| compound | space group | system | expt. | method | remark | result |
|---|---|---|---|---|---|---|
| tetragonal ZrO2 (zirconia) | No. 137 | (100)-oriented surface, 5.4 Å film | ZrO2 (tetragonal, P42/nmc): mean surface energy 0.9 J/m² (powder, nanostructure, surface enthalpy, nanocrystalline, area from XRD crystallite size, oxide melt solution calorimetry) | rigid-ion Morse (force field) | doubtful | surface energy σ 2.53 J/m^2 |
| monoclinic GaIn4As5 | No. 8 | - | In0.8Ga0.2As (alloy, zinc blende, F-43m): band gap 0.56 eV (film, 77 K, photoluminescence) | GGA-PBEsol | - | calculated band gap E_g 0.00 eV |
| ScNi2 | Fd-3m | Al substituting for Ni, 1 in 16 | - | GGA-PBE | - | a-axis lattice constant 6.953 Å; avg. dopant–NN distance (6 neighbors) 2.441 Å; ΔV/V (per-atom volumes) 1.578 % |
| (001) monoclinic Sn2Ni3Sb2 surface | No. 12 | 15.3 Å film | - | GGA-PBEsol | - | electron work function 4.47 eV |
| ZrNbC2 | R-3m | Sc substituting for Zr, 14.3% Sc | - | GGA-PBE | - | N(E) within ~0.4 eV of E_F 0.303 states/eV per atom |
| rhombohedral ScInO3 | No. 155 | neutral scandium-site vacancy, 40-atom cell, from the pure elements | - | r²SCAN | doubtful: it includes the strain energy of another functional's geometry | E_form 14.24 eV |
| TiO | - | (10-11) film, about 7 Å thick, with Se for the outermost O | - | GGA-PBEsol | - | avg. NN distance r_NN 2.024 Å; thickness between the outermost atoms 8.266 Å; nearest-neighbor distance between a substituted site and the rest of the film 2.423 Å |
| defect chalcopyrite zinc aluminum selenide | - | substitutional germanium impurity at the aluminum site (site 2 of 2), 10% Ge | - | r²SCAN | - | net spin magnetization integrated over the cell 1 μB; largest single-site spin moment (m_max) 0.154 μB |
| orthorhombic Si3C2Ge | No. 25 | substitutional indium impurity at the silicon site (site 2 of 4), 1 in 12 | - | TPSS | - | N(E) within ~0.4 eV of E_F 0.113 states/eV per atom |
| NaLiNb2O6 | R3 | - | - | r²SCAN | - | calculated widest DOS gap near the Fermi level E_F 3.727 eV; calculated ε(lowest unoccupied) − ε(highest occupied) 3.727 eV |
| Si2N2O | Cmc21 | (010) surface, 5.5 Å film | - | GGA-PBEsol | - | surface energy σ 2.16 J/m^2 |
| 9R-ZnS | R3m | (11-20) surface, 3.8 Å film | ZnS (phase not stated): ionisation energy 7.5 eV (photothreshold) | RPBE+U | - | VBM depth below vacuum 6.43 eV |
| hexagonal Pd5Sr | No. 191 | substitutional lanthanum impurity at the strontium site, 16.7% La | - | r2SCAN+rVV10 | - | N(E) within ~0.4 eV of E_F 0.791 states/eV per atom |
| PtTiSi2 | - | (010) thin film, about 9 Å thick (on the ordered crystal's own axes) | - | GGA-PBE | - | N(E) within ~0.2 eV of E_F 0.573 states/eV per atom |
| HfNiSi2 | Pmn21 | Pd substituting for Ni, 25% Pd | - | rVV10 | - | N(E) within ~0.4 eV of E_F 0.310 states/eV per atom |
| (10-10) hexagonal TiSiC2 surface | No. 186 | 13.8 Å film | - | PET-OMat-S (machine-learned potential) | - | surface energy σ 1.46 J/m^2 |